With r2SCAN, we obtain for Cu2ZnSiTeSe3 (Cm) a volume of 22.4 Å³/atom.

With r2SCAN, we obtain for Co2FeGa (Fm-3m) a volume of 11.4 Å³/atom. Experimentally, Co2FeGa (Fm-3m) has a volume of 11.80 Å³/atom (diffraction).